DFT results

Within PET-OMat-S (machine-learned potential), Hf6Re2WPt3 (space group No. 65) is found to have a formation energy of -0.70 eV per atom.

A neutral Zr-site vacancy (V_Zr) in ZrNiInSe3 (space group No. 63) (36-atom host supercell, chemical potentials taken from the elemental phases) was studied in r2SCAN+rVV10, where its formation energy equals 4.69 eV.

Within LDA, a neutral C interstitial (C_i) in TiIrGe (space group No. 62) (simulation box of 24 atoms) is found to have a density of states within about 0.4 eV of the Fermi level of 0.619 states/eV per atom.

Within r²SCAN, HfTaAg(110) surface (space group No. 129) (14.4 Å slab) is found to have a surface energy of 1.91 J/m².

Within PET-OMat-S (machine-learned potential), RuNi3Al4 (space group No. 123) is found to have a formation energy of -0.66 eV per atom.

InGa3BP5 (space group Cm) was studied in PBEsol (remark: doubtful: the gap is so narrow that the bands may be crossed or inverted), where its computed band gap equals 0.12 eV.

Zn substituting for Mn in hexagonal MnCoGe (space group P63/mmc) (1 in 12) was studied in PBEsol, where its density of states within about 0.4 eV of the Fermi level equals 0.779 states/eV per atom, its spin polarisation near the Fermi level equals -12.59 %, its net spin moment of the cell equals 31.48 μB and its largest spin moment on one atom equals 2.694 μB.

K2PdS2(100) surface (space group No. 71) (5.4 Å slab) was studied in r²SCAN, where its surface energy equals 0.93 J/m².

Within r2SCAN+SOC, a Cd substitutional on Al (Cd_Al) (site 2 of 2) in NbPt12Al3 (space group No. 123) (substituted fraction x = 1/6) (remark: doubtful: it includes the strain energy of another functional's geometry) is found to have a substitution energy of 1.81 eV.

VMnGaC (space group No. 164) was studied in PBEsol+DMFT, where its largest lasting moment of a d shell in the paramagnet equals 1.586 μB and its largest instantaneous moment of a d shell equals 2.393 μB.

A neutral Pd-site vacancy (V_Pd) in NbPdCu4 (space group No. 216) (simulation box of 24 atoms) was studied in HSE06, where its density of states within about 0.4 eV of the Fermi level equals 0.437 states/eV per atom.

Pt2Co3NiCu6 (space group No. 8) was studied in r²SCAN, where its net magnetic moment equals 0.55 μB per atom.

Within r2SCAN+D3(BJ), an isolated sheet of SnSe5 (space group No. 12) (1 monolayer) is found to have an ionization potential of 6.07 eV.

Hf2RuAl3 (space group P63/mmc) was studied in SevenNet-0 (machine-learned potential), where its volume equals 16.8 Å³ per atom.

Within LDA, CaHOF(100) surface (space group No. 31) (10.6 Å slab) (remark: doubtful: it includes the strain energy of another functional's geometry) is found to have a surface energy of 0.99 J/m².

Within optPBE-vdW, NbSn2(101) surface (space group No. 140) (6.5 Å slab) (remark: doubtful: it includes the strain energy of another functional's geometry) is found to have a surface energy of 1.06 J/m².

A neutral Ba-site vacancy (V_Ba) in Ba2CuGa3Al4 (space group No. 115) (simulation box of 30 atoms) was studied in rev-vdW-DF2, where its density of states within about 0.4 eV of the Fermi level equals 0.400 states/eV per atom.

Within PBEsol, anatase TiO2 is found to have a volume of 11.3 Å³ per atom. As measured, TiO2 (I41/amd) has a volume of 11.36 Å³/atom (diffraction).

Within r²SCAN, a neutral Sc-site vacancy (V_Sc) in ordered Sc0.2Al0.8N (space group No. 119) (simulation box of 50 atoms) is found to have a net spin moment of the cell of 3 μB and a largest spin moment on one atom of 0.531 μB.

V4Ru3Co(110) surface (space group No. 123) (10.5 Å slab) was studied in r²SCAN (remark: doubtful), where its mean distance to the nearest neighbour equals 2.476 Å, its distance between the film's outermost nuclei equals 8.645 Å and its shortest distance between two atoms equals 2.386 Å.

Within r²SCAN, Hf2Ni2AlSb (space group No. 122) is found to have a computed band gap of 0.64 eV.

Within r²SCAN, Ca4Ag3PdZn2 (space group No. 5) is found to have a formation energy of -0.39 eV per atom.

Within PBEsol, a Ga substitutional on Zn (Ga_Zn) in ZnTa2N4 (space group No. 141) (substituted fraction x = 1/4) is found to have a substitution energy of -0.69 eV.

Within WC, L12 Fe3Ni(111) surface (6.0 Å slab) is found to have a net magnetic moment of 2.09 μB per atom.

The (100) surface of Pt8PdAl2 (space group C2/m) (13.3 Å film) was studied in EAM (force field), where its surface energy equals 1.72 J/m².

An Au substitutional on Mg (Au_Mg) in MgBeZn2O4 (space group No. 121) (substituted fraction x = 1/4) was studied in r²SCAN, where its computed widest gap near the Fermi level equals 0.962 eV and its computed gap between filled and empty levels equals 0.000 eV.

VTaNbC3(110) surface (space group No. 107) (4.4 Å slab) was studied in vdW-DF2, where its density of states within about 0.2 eV of the Fermi level equals 0.518 states/eV per atom.

A Cu substitutional on Co (Cu_Co) in L21 TiCo2Al (substituted fraction x = 1/16) was studied in r2SCAN+rVV10, where its density of states within about 0.4 eV of the Fermi level equals 0.355 states/eV per atom, its net spin moment of the cell equals 9.995 μB and its largest spin moment on one atom equals 1.022 μB.

Within AM05, Rb2VCl3F(100) surface (space group No. 71) (10.5 Å slab) (remark: not the ground state) is found to have a largest spin moment on one atom of 2.778 μB.

Within PET-OMat-S (machine-learned potential), a neutral native S interstitial (S_i) in CaLa5S8 (space group No. 82) (28-atom host supercell, chemical potentials taken from the elemental phases) is found to have a formation energy of 0.82 eV.

CoTiRhSe4 (space group Cm) was studied in PBEsol, where its density of states within about 0.2 eV of the Fermi level equals 0.638 states/eV per atom, its spin polarisation near the Fermi level equals -2.89 % and its largest spin moment on one atom equals 0.424 μB.

Within HSE12s, GdCuS2 (space group P21/c) is found to have a net magnetic moment of 1.75 μB per atom.